DFT results

According to HSE06@PBE, a sheet of BiSbSe3 has a theoretical smallest direct gap of 1.281 eV. When unstrained LiBr (NaCl structure, Fm-3m) is measured, the Debye temperature is 249 K (298 K, from elastic constants). According to DFT-PBE, LiBr [Fm-3m] (at the lattice parameters of LiCl) has an elastic Debye temperature of 364.9 K. At the DFT-PBE level, CaMnSe2 [I41/amd] shows a largest spin moment on one atom of 4.332 μB. According to DFT (LDA), Ti3V2Si3 [P63/mcm] (-3% (10-10) biaxial strain) has a density of states within about 0.4 eV of the Fermi level of 0.644 states/eV per atom. When Mg0.5Zn0.5O (alloy, P63mc) is measured, the band gap is 4.5 eV (film). At the GW (G0W0@PBE) level, ordered Mg0.5Zn0.5O [Pmn21] shows a theoretical smallest direct gap of 3.349 eV. At the DFT (LDA) level, a nanosheet of ScCl3 (at the lattice parameters of FeCl3) shows an ionization energy of 7.79 eV. At the GW (G0W0@PBE) level, HfZrSe4 [P-3m1] (+2% biaxial strain in the (0001) plane, other dimensions held) shows a theoretical band gap of 0.84 eV. At the PET-MAD-S 1.6 (machine-learned potential) level, ordered Zr0.5Ti0.5Si [Pmn21] (uniaxially strained by -3% along [001]) shows a volume of 16.0 Å³/atom. According to DFT-PBEsol, CdSbSnBr [Pmmn] (uniaxially strained by -1.5% along [010]) has a lattice constant a of 4.124 Å, a lattice constant b of 4.188 Å, a lattice constant c of 12.61 Å, a density of 6.596 g/cm³, a mean distance to the nearest neighbour of 3.026 Å and a shortest distance from Cd to its first shell of neighbours of 2.941 Å. At the DFT (LDA) level, RhCoAl2 [P4/mmm] shows a net magnetic moment of 0.00 μB/atom. According to DFT-r2SCAN, In2AsN [P-4m2] (-3% (001) biaxial strain, out-of-plane dimension fixed) has a mean distance to the nearest neighbour of 2.285 Å, a shortest distance from In to its first shell of neighbours of 2.204 Å and a longest distance from In to its first shell of neighbours of 2.204 Å. Experimentally, Si (Fd-3m) has a shear modulus of 66.6 GPa (isotropic aggregate from single-crystal data) and a Young's modulus of 179 GPa. Experimentally, Si (cubic, Fd-3m) has a Poisson's ratio of 0.28 and a Knoop hardness of 1150 kgf/mm² (298 K). According to DFT-PBE, hexagonal diamond Si has a shear modulus (Hill average) of 61.91 GPa, a Young's modulus (Hill average) of 150.7 GPa, an energy relative to the diamond structure of 10.82 meV/atom, a Poisson's ratio (Hill average) of 0.217 and a Vickers hardness (empirical estimate) of 9.349 GPa. At the WC level, Ta5NbN6 [Pmm2] shows a density of states within about 0.4 eV of the Fermi level of 0.081 states/eV per atom. At the DFT (LDA) level, Ni3TlTe3 [P63/m] shows a formation energy of -0.11 eV/atom. According to DFT-r2SCAN, ScIn2AlN4 [P3m1] (at the lattice parameters of ScIn2GaN4) has a theoretical band gap of 1.28 eV. According to DFT-PBEsol, Ti3GeO8 [P3m1] (+2% (11-20) biaxial strain, out-of-plane dimension fixed) has a mean electron effective mass of 1.37 m_e.